DFT results

Formula & Symmetry & Case & Method & Remark & Result & experiment \\
\hline
Ca3ZnCu2O6 & P2/m & - & PBE & - & cell volume per atom 12.2 Å^3/atom & - \\
Ni2Cu3Al5 & P4/mmm & shear strain of +4.5% between the [001] and [100] directions & PET-OMat-S (machine-learned potential) & - & strain energy 7.369 meV atom⁻¹; stress in shear 4.107 GPa & - \\
SiO2 & P6222 & +1.6% (11-20) biaxial strain, out-of-plane dimension fixed & HSE06@PBE & - & calculated bandgap 7.20 eV & unstrained SiO2 (hexagonal, P3121): band gap = 8.9 eV (direct) \\
Ag2P2S3Te3 & Cm & - & HSE03 & doubtful: the step to a band edge, which was taken from another method's bands, may not hold here & calculated lowest direct band-gap energy E_dir 0.648 eV & - \\
BaMnSb2 & I4/mmm & uniaxially strained by -0.75% along [110] & HSE06 & - & total magnetic moment per atom 0.00 μ_B/atom & - \\
rock-salt YAs & Fm-3m & - & PBE & - & cell volume per atom 24.7 Å^3/atom & volume = 24.21 Å³/atom (diffraction) \\
MgCdZn2O4 & P3m1 & - & PBEsol & - & unit-cell edge length a 3.316 Å; c lattice constant 10.82 Å; crystallographic density Dx 5.343 g/cm3; ⟨dNN⟩ 1.991 Å; shortest Mg nearest-neighbour distance 1.974 Å; distance from magnesium to the furthest atom in its first coordination sphere 1.993 Å & - \\
L11 PtCu & - & (0001) plane strained biaxially by +1% & LDA & doubtful & strain energy 4.198 meV atom⁻¹ & - \\